At the r2SCAN+rVV10 level, Mn2Sb2Yb (No. 164) ((0001)-plane biaxial strain: -3%, cell clamped out of plane) (remark: 4f levels left out; 4f moments left out) shows a largest local spin magnetic moment μ_spin of 4.127 μB, a strain energy of 18.84 meV per atom and an average in-plane stress (σ_xx + σ_yy)/2 (tensile > 0) of -4.151 GPa. In experiments on unstrained Mn2Sb2Yb (P-3m1), the ordered moment is 3.6 μB (for Mn, give or take 0.1, by neutron diffraction). At the hybrid DFT (HSE06) level, orthorhombic tridymite (O2Si) (No. 20) shows a theoretical lowest direct bandgap of 7.340 eV. As measured, O2Si (P42/mnm) has an optical gap of 8.75 eV (single crystal, 290 K, optical absorption threshold). According to DFT (PBE), Ru4Ge3Si (R3) has a lattice parameter a of 6.899 Å, a cell length c of 8.330 Å, a density ρ of 9.435 g/cm^3, a ⟨d_NN⟩ of 2.442 Å, a smallest first-neighbour distance of silicon of 2.418 Å and a first-shell Si bond distance (max.) of 2.439 Å. According to DFT (PBEsol), YMn2Sb2 (P-3m1) has a N(E) within ~0.2 eV of E_F of 0.646 states/eV per atom and a largest local spin magnetic moment μ_spin of 3.440 μB. At the DFT (r2SCAN) level, cubic perovskite CaNbO3 (Pm-3m) shows a formation energy from the elements of -2.97 eV atom⁻¹. At the MACE-MPA-0 (machine-learned potential) level, CoCuPt2 (No. 47) (remark: without LO-TO splitting) shows a highest optical phonon frequency at Γ of 205 cm⁻¹. At the MACE-MPA-0 (machine-learned potential) level, cubic O2Zr shows a volume per atom of 11.4 Å3/atom. When O2Zr (Fm-3m) is measured, the volume is 11.34 Å³/atom (diffraction). According to DFT (LDA), AgGaS2 (No. 187) has a volume per atom of 21.7 Å3/atom. In the lab, AgGaS2 (I-42d) shows a volume of 21.15 Å³/atom (diffraction). At the DFT (PBE) level, SiVZr (No. 129) (+4.5% shear deformation between [001] and [100]) shows a N(E) within ~0.2 eV of E_F of 0.502 states/eV per atom, a strain energy of 10.78 meV per atom and a τ of 4.640 GPa. At the SevenNet-l3i5 (machine-learned potential) level, HfO4Sn (No. 13) (-2.4% equibiaxial strain in (010)) shows a strain energy of 8.902 meV per atom and an average in-plane stress (σ_xx + σ_yy)/2 (tensile > 0) of -4.213 GPa. According to MEAM (force field), CoMnNi2 (No. 25) (-4.5% equibiaxial strain in (001)) has a volume per atom of 10.8 Å3/atom. According to hybrid DFT (HSE06), KI (Fm-3m) has a theoretical E_gap of 4.97 eV. In experiments on KI (Fm-3m), the band gap is 6.2 eV (B1 (NaCl-type)). According to HSE06@PBE, a sheet of BiSbSeTe2 (+1.5% biaxial strain in its plane) has a theoretical E_gap of 1.14 eV. According to DFT (PBE), alpha-Sn has a N(E) within ~0.2 eV of E_F of 0.058 states/eV per atom, a modulus of rigidity (Hill average) of 20.97 GPa, a Young's modulus (Voigt–Reuss–Hill average) of 52.32 GPa, a single-crystal elastic constant C11 of 54.54 GPa, a single-crystal elastic constant C12 of 24.53 GPa and a single-crystal elastic constant C44 of 26.24 GPa. Measurements on it find a C11 of 70 GPa (inelastic neutron scattering data), a C12 of 33 GPa (inelastic neutron scattering data) and a C44 of 36 GPa (gray tin (α), single crystal). Measurements on Sn (tetragonal, I41/amd) find a shear modulus of 18.4 GPa. Measurements on Sn (β (tetragonal), I41/amd) find a Young's modulus of 44 GPa. At the SCAN level, ordered Cr2Ga0.5Al0.5C (No. 187) shows a N(E) within ~0.2 eV of E_F of 0.672 states/eV per atom. At the rigid-ion Morse (force field) level, ZrTiO4 (Cmmm) (+1.6% biaxial strain in the (100) plane) shows a volume per atom of 11.9 Å3/atom.